DFT results

Task: estimate the PET-OMat-S (machine-learned potential) result for SrAs2O6 (P-31m).
Answer: average volume per atom 13.0 Å3/atom

Task: estimate the PET-OMat-S (machine-learned potential) result for GeSi3O8 (C2/m) (+1.6% biaxial strain in the (001) plane).
Answer: average volume per atom 8.6 Å3/atom

Q: What does PBE+U give for Cu2TeSe (P-6m2)?
A: The average volume per atom is 19.4 Å3/atom.

Task: estimate the PBE+D3 result for elemental tin (P43212).
Answer: average volume per atom 31.1 Å3/atom
Experimentally, Sn (I41/amd) has a volume of 27.05 Å³/atom (diffraction).

Task: estimate the PET-MAD-S 1.6 (machine-learned potential) result for KClF2 (R-3m).
Answer: average volume per atom 17.3 Å3/atom

Task: estimate the GGA-PBE result for rock-salt potassium fluoride.
Answer: average volume per atom 19.9 Å3/atom
Experiment gives it a volume of 19.11 Å³/atom (diffraction).

Q: What does DFT-LDA give for Cr2SeTe (P4mm)?
A: The average volume per atom is 19.1 Å3/atom.

Q: What does GGA-PBE give for ScInAl4N6 (Cm) (+1.5% biaxial strain in the (001) plane)?
A: The average volume per atom is 12.2 Å3/atom.

Q: What does PET-OMAD-S+D3(BJ) (machine-learned potential) give for hafnium zirconate (Pmmn) (+1% biaxial strain in the (001) plane)?
A: The average volume per atom is 10.9 Å3/atom.

Q: What does MACE-MPA-0 (machine-learned potential) give for 4H-zinc(II) sulfide (started as P63mc (form 2))?
A: The average volume per atom is 20.2 Å3/atom.
Measurements on ZnS (P63mc) find a volume of 19.81 Å³/atom (4-layer polytype, diffraction).

Q: What does r²SCAN give for Ta2WRu (P4/mmm)?
A: The average volume per atom is 16.3 Å3/atom.

Q: What does DFT-LDA give for TaNb5N6 (P-62m)?
A: The average volume per atom is 10.5 Å3/atom.